First-principles data

Mg4Ag2In3 (No. 2) | DFT (r2SCAN) | volume 20.9 Å³ per atom
Y3Ir9Sn3Si2 (P-62m) | DFT (r2SCAN) | volume 17.1 Å³ per atom
Ni2RuSe4 (No. 2) | DFT (r2SCAN) | volume 17.3 Å³ per atom
Ag3In8Ga (No. 221) | DFT (r2SCAN) | volume 24.3 Å³ per atom
Ba4Sr3Ca (C2/m) | DFT (r2SCAN) | volume 60.3 Å³ per atom
beta-zinc pyrovanadate (No. 12) | DFT (r2SCAN) | volume 12.1 Å³ per atom; vs experiment: volume 12.71 Å³/atom (diffraction)
V3Te2Se2 (No. 12) | DFT (r2SCAN) | volume 22.1 Å³ per atom
K3Sc3PaS8 (No. 166) | r2SCAN+rVV10 | volume 24.9 Å³ per atom